* hieratite (potassium hexafluorosilicate), +2% isotropic strain within the (001) plane: r2SCAN meta-GGA low-frequency dielectric constant 5.3
* Ta2Nb2C3Si [R3m]: PET-OMAD-S (machine-learned potential) formation energy from the elements -0.60 eV/atom
* MoCl6 [Im-3m]: r2SCAN+rVV10 atomic volume 33.6 Å³/atom
* LuCdGe [P63mc]: AM05 (remark: doubtful) atomic volume 20.5 Å³/atom
* W3MoS8 [P-6m2], +1.2% [0001]/[11-20] shear strain: rVV10 calculated E_g 0.81 eV; vs experiment: Mo0.25W0.75S2 (alloy, P63/mmc): band gap = 2.27 eV (1 layer, 300 K, scanning tunnelling spectroscopy)
* ZrNbCN [P4/mmm], -1.5% uniaxial strain along [001]: WC DOS near E_F (about ±0.2 eV) 0.358 states/eV per atom, mean carrier speed at the Fermi energy 7.878 10⁵ m/s, E_strained − E_unstrained 5.823 meV per atom, axial stress under uniaxial loading (tensile positive) -10.69 GPa
* Ba3B2As4 [P212121], -1% isotropic strain within the (010) plane: DFT (PBEsol) a-axis length 4.719 Å, unit-cell edge length b 13.60 Å, c lattice constant 16.72 Å, density ρ 4.540 g/cc, ⟨d_NN⟩ 2.296 Å, shortest bond length from As to its first coordination sphere 1.862 Å
* Ti2V2Si3Ge [Pm]: PET-MAD-S 1.6 (machine-learned potential) atomic volume 14.2 Å³/atom
* BaMnSb2 [I4/mmm], uniaxial [110] strain of -1.5%: SevenNet-0 (machine-learned potential) E_strained − E_unstrained 1.063 meV per atom, axial stress under uniaxial loading (tensile positive) -0.733 GPa
* α-titanium [P63/mmc]: DFT-LDA atomic volume 16.2 Å³/atom; vs experiment: volume = 17.66 Å³/atom (diffraction)
* RbLiBa2Cl6 [P4/mmm], P = 3 GPa: DFT (PBE) electron effective mass 0.59 mₑ
* LiAgCl2 [Pmn21]: r2SCAN meta-GGA softest optical mode frequency at q = 0 (negative if unstable) 19.09 1/cm, orientationally averaged electronic relative permittivity ε_r,∞ 2.958, zero-frequency electronic refractive index (directional average) 1.720
* cubic perovskite calcium zirconate, P = 6 GPa: optB88-vdW atomic volume 13.6 Å³/atom; vs experiment: CaZrO3 (Pm-3m) at ambient pressure: volume = 12.99 Å³/atom (diffraction)
* As2AlNP2 [P3m1]: MACE-MPA-0 (machine-learned potential) (remark: doubtful: it relaxed to a cell whose proportions differ from the given one's by over 8%) Voigt–Reuss–Hill shear modulus 10.58 GPa, modulus of elasticity (Hill average) 29.21 GPa, C11 87.63 GPa, C12 61.06 GPa, C13 11.41 GPa, C33 54.76 GPa
* Cu2InGaO4 [P-3m1], +2.4% biaxial strain in the (10-10) plane: DFT (PBE) atomic volume 13.1 Å³/atom
* CaAl2TiO6 [P4/mmm]: MACE-MPA-0 (machine-learned potential) bulk modulus B_0 187 GPa